First-principles data

formula & space group & system & method & V/N [Å³/atom] & expt. \\
\hline
ordered WS$_{0.5}$Se$_{1.5}$ & P3m1 & - & rev-vdW-DF2 & 19.9 & - \\
Pd9Ni2Te & P4/mmm & - & DFT (PBEsol) & 14.6 & - \\
BiAsTe$_3$ & R3m & - & rVV10 & 32.7 & - \\
BaRuPF & P4/nmm & uniaxial strain ∥ [100]: -1% & DFT (PBEsol) & 18.9 & - \\
ScBiO$_3$ & Pm$\bar{3}$m & - & DFT (r2SCAN) & 13.2 & ScBiO3 (C2): volume = 13.73 Å³/atom (diffraction) \\
Hf$_2$Ni$_2$AlAs & I$\bar{4}$2d & uniaxial strain ∥ [001]: +1% & hybrid DFT (HSE06) & 16.8 & - \\
Cd4SnSiO8 & P2/m & at 6 GPa & MACE-MPA-0 (machine-learned potential) & 11.8 & - \\
BaVCl6 & R-3 & - & DFT (PBEsol) & 23.4 & - \\